Simulation summary

| formula | symmetry | system | functional | remark | result | experiment |
|---|---|---|---|---|---|---|
| CsRbPdH4 | Pmmm, #47 | - | r²SCAN | without LO-TO splitting | highest-frequency Γ mode without LO–TO splitting 1843 1/cm | - |
| ordered Mg0.5Zn0.5Se | P-4m2, #115 | - | PBEsol | - | softest optical mode frequency at q = 0 (negative if unstable) 70.07 1/cm; direction-averaged lattice contribution to the thermal conductivity at 300 K 12.57 W m⁻¹ K⁻¹; lattice thermal conductivity perpendicular to the c axis at 300 K 13.29 W m⁻¹ K⁻¹; lattice thermal conductivity in the c direction at 300 K 11.13 W m⁻¹ K⁻¹; average κL at 300 K (isotopically pure) 13.17 W m⁻¹ K⁻¹ | - |
| W4SiC2P | P-6m2, #187 | - | HISS+SOC | - | average DOS within approximately ±0.2 eV of the Fermi level 0.420 states/eV per atom | - |
| Gd2Ni2GeSi | P-6m2 | - | PET-OMat-S (machine-learned potential) | without LO-TO splitting | highest-frequency Γ mode without LO–TO splitting 312 1/cm | - |
| Pb2Nb2O7 | Cmc21, #36 | - | LDA | doubtful: it includes the strain energy of another functional's geometry | formation energy per atom -2.42 eV/atom | - |
| CaGe4O9 | C2 | - | HSE06 | - | formation energy per atom -1.94 eV/atom | - |
| Eu2CuZn | R3m, #160 | - | optPBE-vdW | - | formation energy per atom -0.21 eV/atom | - |
| K3AuO | Pm-3m | - | HSE06 | - | calculated energy gap 1.50 eV | - |
| Lu2BiSbO8 | C2 | - | PBEsol | doubtful | average high-frequency dielectric constant 5.796; directionally averaged long-wavelength refractive index 2.408 | - |
| BeZnCd4Te6 | Cm, #8 | - | PBEsol | - | average volume per atom 30.7 Å3/atom | - |
| Ba2SrCaS4 | P2/m, #10 | - | WC | - | calculated minimum direct energy gap 2.021 eV | - |
| Ca4Cl5F3 | Pm | - | WC | - | formation energy per atom -3.23 eV/atom | - |
| K3RbMg4Bi4 | I4mm | - | HSE06 | - | average volume per atom 34.4 Å3/atom | - |
| TaNbRuCu | P2/m | - | MACE-MPA-0 (machine-learned potential) | - | softest optical mode frequency at q = 0 (negative if unstable) 77.96 1/cm | - |
| HfTaIn4 | P4/mmm | -2% biaxial strain in the (001) plane | r²SCAN | - | lattice parameter a 4.194 Å; lattice constant c 7.379 Å; ρ_calc 10.48 g/cm^3; ⟨dNN⟩ 2.902 Å; shortest bond length from Ta to its first coordination sphere 2.965 Å; longest center-to-vertex distance in the Ta coordination polyhedron 3.079 Å | - |
| Cd5S2Se2Te | Imm2, #44 | - | r²SCAN | without LO-TO splitting | highest-frequency Γ mode without LO–TO splitting 267 1/cm | - |
| ordered In0.5Ga0.5 | Fd-3m, #227 | - | r²SCAN | - | average volume per atom 22.6 Å3/atom | - |
| cubic rhenium trioxide | Pm-3m, #221 | under an applied pressure of 6 GPa | r²SCAN | - | calculated energy gap 0.00 eV | ReO3 (Pm-3m) at ambient pressure: band gap = 0 eV (a metal, no gap) |
| Hg2Cd4S3Se3 | P3m1, #156 | - | sX-LDA | - | calculated energy gap 0.72 eV | - |
| Zn5Ga2S8 | I-4m2, #119 | - | PBEsol | - | bulk modulus 64 GPa | - |
| YScGa2N4 | P4/mmm, #123 | - | PET-OMat-S (machine-learned potential) | - | bulk modulus 167 GPa | - |
| BaSrLaRuO6 | R3, #146 | ε = +3% along [11-20], all other strain components zero | PBEsol | not the ground state; without LO-TO splitting | highest-frequency Γ mode without LO–TO splitting 692 1/cm | - |
| ZrNiCuAl | P-6m2, #187 | - | EAM (force field) | without LO-TO splitting | highest-frequency Γ mode without LO–TO splitting 303 1/cm | - |
| Ag2CdSe4 | I41/a, #88 | under an applied pressure of 2 GPa | PBEsol | doubtful: the cell's symmetry or starting geometry may have kept it from a lower structure | average DOS within approximately ±0.4 eV of the Fermi level 0.362 states/eV per atom | - |